First-principles data

- ZrPd5Al4 [P4/mmm]: r²SCAN atomic volume 15.0 Å³ per atom
- La3Tl [Pm-3m]: r²SCAN atomic volume 32.7 Å³ per atom [experiment: volume = 33.75 Å³/atom (diffraction)]
- NiRh3Zn6 [P2_1/m]: r²SCAN atomic volume 13.1 Å³ per atom
- CsMgAt3 [P6_3/mmc]: r²SCAN+rVV10 atomic volume 43.4 Å³ per atom
- C20H18N4O15P2V4 [P-1]: r²SCAN+rVV10 atomic volume 10.3 Å³ per atom
- SrLaGe2 [Pmc2_1]: r²SCAN atomic volume 27.7 Å³ per atom
- C16H14N4NiO6S4 [P-1]: r²SCAN+rVV10 atomic volume 10.9 Å³ per atom [experiment: volume = 10.98 Å³/atom (100 K, diffraction)]
- CaMg14CoO16 [P4/mmm]: r²SCAN+U atomic volume 9.6 Å³ per atom
- ScPd2Ga [P6_3/mmc]: r²SCAN atomic volume 17.0 Å³ per atom [experiment: ScPd2Ga (Fm-3m): volume = 15.97 Å³/atom (diffraction)]
- Ti5Pt [Cmmm]: r²SCAN atomic volume 16.6 Å³ per atom
- Ag2HfTeO6 [Fm-3m]: r²SCAN atomic volume 12.5 Å³ per atom
- LaNiGe [I4_1md]: r²SCAN atomic volume 21.1 Å³ per atom
- Ac2(CN2)S2 [C2/m]: r²SCAN atomic volume 22.3 Å³ per atom
- Ag2MgBr4 [I-42m]: r²SCAN+rVV10 atomic volume 29.9 Å³ per atom
- Ti3TaNi2 [P4/mmm]: r²SCAN atomic volume 14.8 Å³ per atom
- MnBr2Cl2 [C2/c]: r²SCAN+U+rVV10 atomic volume 29.1 Å³ per atom
- Ba2MgAg6In [C2/m]: r²SCAN atomic volume 27.2 Å³ per atom
- Mg4In7Ga [P-1]: r²SCAN atomic volume 23.2 Å³ per atom
- Li3Cr2ZrS6 [C2/m]: r²SCAN atomic volume 16.9 Å³ per atom
- YRhSn2 [Cmcm]: r²SCAN atomic volume 21.8 Å³ per atom
- Ba6IrP [P-31m]: r²SCAN+rVV10 atomic volume 52.7 Å³ per atom
- La4ScZn [P4/mmm]: r²SCAN atomic volume 32.0 Å³ per atom
- LiErGe [P-62m]: r²SCAN atomic volume 19.7 Å³ per atom
- Rb2VI4Cl2 [C2/m]: r²SCAN+U+rVV10 atomic volume 35.0 Å³ per atom
- La4MgRh [F-43m]: r²SCAN atomic volume 31.1 Å³ per atom
- LaZrCo10 [Pmmm]: r²SCAN atomic volume 13.8 Å³ per atom
- ScMg2Ir [Cmcm]: r²SCAN atomic volume 19.6 Å³ per atom
- K3InSb2 [Ibam]: r²SCAN+rVV10 atomic volume 38.9 Å³ per atom
- CsBa2PuO5 [Immm]: r²SCAN atomic volume 20.0 Å³ per atom
- CsMgCl3·6H2O [C2/c]: r²SCAN atomic volume 13.4 Å³ per atom [experiment: CsMgH12Cl3O6 (P1): volume = 13.37 Å³/atom (diffraction)]
- YAuGa6 [P4/mmm]: r²SCAN atomic volume 19.1 Å³ per atom
- SrLaAuSeS2 [Cmcm]: r²SCAN+rVV10 atomic volume 25.5 Å³ per atom